First-principles data

| Compound | Symmetry | System | Theory | Result | experiment |
|---|---|---|---|---|---|
| monoclinic MnFeGa2F10 | C2/m | +3% (001) biaxial strain | GGA-PBE | largest atomic spin magnetic moment 4.061 μ_B; avg. in-plane stress (+ = tension) 3.387 GPa | - |
| Rb2InCrF6 | Fm-3m | - | PBE+U | largest atomic spin magnetic moment 2.950 μ_B | - |
| α-MnTe | P63/mmc | +1.6% (0001) biaxial strain | HSE | largest atomic spin magnetic moment 4.408 μ_B | unstrained MnTe (NiAs type, P63/mmc): ordered moment = 5 μB (for Mn) |
| beta-H2NiO2 | - | - | rev-vdW-DF2 | largest atomic spin magnetic moment 1.587 μ_B | ordered moment = 2 μB (beta, brucite type, powder, for Ni, neutron diffraction) |
| rhombohedral Li3CaMnN3 | R-3 | - | GGA-PBEsol | largest atomic spin magnetic moment 1.513 μ_B | - |
| trigonal MgMnTe2 | P3m1 | at the lattice parameters of MgZnTe2 | PBE0 | largest atomic spin magnetic moment 4.471 μ_B | - |
| orthorhombic K4CoBi2 | C2221 | - | GGA-PBE | largest atomic spin magnetic moment 1.930 μ_B | - |
| tetragonal Pb2NiMoO6 | I4/m | - | r²SCAN | largest atomic spin magnetic moment 1.680 μ_B | - |
| CrCl3 | - | free-standing 2D crystal, in-plane εxx = εyy = +2% | DFT-LDA | largest atomic spin magnetic moment 2.662 μ_B; strain energy Es 3.766 meV atom⁻¹; average in-plane stress (tensile positive) 0.998 N/m | - |
| tetragonal CeLaCo2Si2 | P4mm | +1% (001) biaxial strain | GGA-PBEsol | largest atomic spin magnetic moment 0.475 μ_B; strain energy Es 1.567 meV atom⁻¹; avg. in-plane stress (+ = tension) 1.337 GPa | - |
| CsMn3P5O19 | Cm | - | PBE+U | largest atomic spin magnetic moment 3.130 μ_B | - |
| LiCrSnO4 | Imma | - | PBE+U | largest atomic spin magnetic moment 2.970 μ_B | - |
| monoclinic AgCuCr2Se4 | Cm | - | DFT-LDA | largest atomic spin magnetic moment 2.841 μ_B | - |
| tetragonal Ca2MnSi2O7 | P-421m | - | r²SCAN | largest atomic spin magnetic moment 4.500 μ_B | - |
| monoclinic NaCrO2 | C2/m | - | optB86b-vdW | largest atomic spin magnetic moment 2.749 μ_B | - |
| B-type Gd2O3 | - | -3.6% biaxial strain parallel to (001), zero out-of-plane strain | GGA-PBEsol | largest atomic spin magnetic moment 6.776 μ_B; strain energy Es 44.46 meV atom⁻¹; avg. in-plane stress (+ = tension) -14.55 GPa | - |
| CuCrS2 | R3m | -1% biaxial strain in the (0001) plane | GGA-PBEsol | largest atomic spin magnetic moment 2.800 μ_B; strain energy Es 1.760 meV atom⁻¹; avg. in-plane stress (+ = tension) -1.649 GPa | unstrained CuCrS2 (R3m): ordered moment = 2.37 μB (for Cr, by neutron diffraction) |
| tetragonal Gd2CuO4 | I4/mmm | - | GGA-PBE | largest atomic spin magnetic moment 6.768 μ_B | - |
| orthorhombic V6Ga2Si3 | Ibam | - | GGA-PBE | largest atomic spin magnetic moment 0.000 μ_B | - |
| VFeP2S6 | C2 | at 4 GPa | rVV10 | largest atomic spin magnetic moment 2.847 μ_B | - |
| Cu2CoSnS4 | C2 | on the lattice of Cu2CoSnSe4 | GGA-PBEsol | largest atomic spin magnetic moment 2.127 μ_B | - |
| tetragonal CeAgCuGe2 | I-4m2 | +0.5% (001) biaxial strain | GGA-PBE | largest atomic spin magnetic moment 0.659 μ_B; strain energy Es 0.404 meV atom⁻¹; avg. in-plane stress (+ = tension) 0.629 GPa | - |
| monoclinic Nb2TiVS8 | Cm | +2% (001) biaxial strain | HSE | largest atomic spin magnetic moment 1.582 μ_B | - |
| pyrophanite (MnTiO3) | R-3 | -4.5% (0001) biaxial strain | rSCAN | largest atomic spin magnetic moment 3.936 μ_B | unstrained MnTiO3 (trigonal, R-3): ordered moment = 4.55 μB (for Mn, 4.2 K) |
| Mg2CoSi2O7 | P-421m | - | PBE+U | largest atomic spin magnetic moment 2.720 μ_B | - |
| monoclinic Cs3V2O2F7 | C2/c | - | PBE+U | largest atomic spin magnetic moment 1.060 μ_B | - |
| trigonal Mn2Sb2O5 | P-3m1 | under 1.5 GPa pressure | optB88-vdW | largest atomic spin magnetic moment 4.507 μ_B | - |
| orthorhombic Sc2CrAsP | Pnma | - | GGA-PBE | largest atomic spin magnetic moment 2.430 μ_B | - |
| orthorhombic Ag2ZnMnF7 | Imma | - | r²SCAN | largest atomic spin magnetic moment 3.760 μ_B | - |
| GeFe2O4 | Fd-3m | spins alternating (001) planes | LDA+U | largest atomic spin magnetic moment 3.573 μ_B | GeFe2O4 (Fd-3m): ordered moment = 4.05 μB (for Fe, 1.8 K, neutron powder diffraction) |
| trigonal Ag5MnAsO6 | P-31c | - | r²SCAN | largest atomic spin magnetic moment 4.440 μ_B | - |
| monoclinic MnFeV4O12 | C2 | - | r²SCAN | largest atomic spin magnetic moment 4.440 μ_B | - |